the RPA on the volume (on PBEsol's orbitals) predicts that zinc blende SiC has a RPA atomic volume of 10.44 Å³ per atom. In experiments on SiC (F-43m), the volume is 10.35 Å³/atom (diffraction).
the RPA on the volume (on PBEsol's orbitals) predicts that MgZrF6 (space group Fm-3m) has a RPA atomic volume of 15.93 Å³ per atom.
the RPA on the volume (on PBEsol's orbitals) gives rhombohedral Na1 O6 Sc1 Ti2 (space group R3̄) a RPA atomic volume of 11.49 Å³ per atom.
the RPA on the volume (on PBEsol's orbitals) gives monoclinic Be1 Li2 O4 Si1 (space group Pc) a RPA atomic volume of 8.84 Å³ per atom. As measured, it has a volume of 8.88 Å³/atom (diffraction).
the RPA on the volume (on PBEsol's orbitals) predicts that Li7MgN3 (space group R-3m) has a RPA atomic volume of 9.09 Å³ per atom.
the RPA on the volume (on PBEsol's orbitals) predicts that orthorhombic B1 Li5 O4 (space group Pmmn) has a RPA atomic volume of 7.99 Å³ per atom.
the RPA on the volume (on PBEsol's orbitals) predicts that orthorhombic Br2 Cl2 Fr2 Pd1 (space group Cmce) has a RPA atomic volume of 36.10 Å³ per atom.
the RPA on the volume (on PBEsol's orbitals) predicts that B4 MgS has a RPA atomic volume of 22.44 Å³ per atom. In the lab, MgS (Fm-3m) shows a volume of 17.61 Å³/atom (diffraction).
the RPA on the volume (on PBEsol's orbitals) gives tetragonal Na1 P1 Se4 Zn1 (space group I4̄) a RPA atomic volume of 27.30 Å³ per atom.
the RPA on the volume (on PBEsol's orbitals) gives hexagonal Ag1 Cs1 Te1 (space group P6₃/mmc) a RPA atomic volume of 36.59 Å³ per atom.
the RPA on the volume (on PBEsol's orbitals) gives monoclinic In5 K1 S8 (space group C2/m) a RPA atomic volume of 23.39 Å³ per atom.
the RPA on the volume (on PBEsol's orbitals) predicts that rhombohedral Cd1 Ge1 La2 O6 (space group R3̄) has a RPA atomic volume of 12.96 Å³ per atom.
the RPA on the volume (on PBEsol's orbitals) predicts that trigonal Ba1 Mg1 Na2 O8 P2 (space group P3̄) has a RPA atomic volume of 12.13 Å³ per atom. Measurements on it find a volume of 12.17 Å³/atom (diffraction).
the RPA on the volume (on PBEsol's orbitals) gives wurtzite-derived Mg₂SbN₃ (space group Cmc2₁) a RPA atomic volume of 13.55 Å³ per atom.
the RPA on the volume (on PBEsol's orbitals) predicts that monoclinic Cu1 Na1 O6 V2 (space group C2/c) has a RPA atomic volume of 12.99 Å³ per atom.
the RPA on the volume (on PBEsol's orbitals) predicts that orthorhombic As1 At3 Ba3 (space group Pmmm) has a RPA atomic volume of 46.95 Å³ per atom.